WC gives SnSiO4 (P2/c) (remark: doubtful: it includes the strain energy of another functional's geometry) a formation energy from the elements of -2.1 eV atom⁻¹.
r2SCAN+D3(BJ)-ATM predicts that CuZn2GaTe4 (I-42m) has a formation energy from the elements of -0.4 eV atom⁻¹.
RPA@r2SCAN predicts that CaCdSe2 (R-3m) has a formation energy from the elements of -1.4 eV atom⁻¹.
r2SCAN+SOC gives NbSiAs (P4/nmm) a formation energy from the elements of -0.7 eV atom⁻¹.
PET-MAD-S 1.6 (machine-learned potential) gives copper germanium selenide (P31m) a formation energy from the elements of -0.2 eV atom⁻¹. In experiments on Cu2GeSe3 (Cc), the formation enthalpy is -173.9 kJ/mol (powder, 298 K, EMF with a solid Cu+ electrolyte).
PBEsol predicts that MgAl2SiO6 (R-3) has a formation energy from the elements of -2.9 eV atom⁻¹.
r2SCAN+rVV10 gives HgPbZn3S3Te2 (Cm) a formation energy from the elements of -0.5 eV atom⁻¹.
r2SCAN+SOC predicts that InGeSbI6 (P312) has a formation energy from the elements of -0.5 eV atom⁻¹.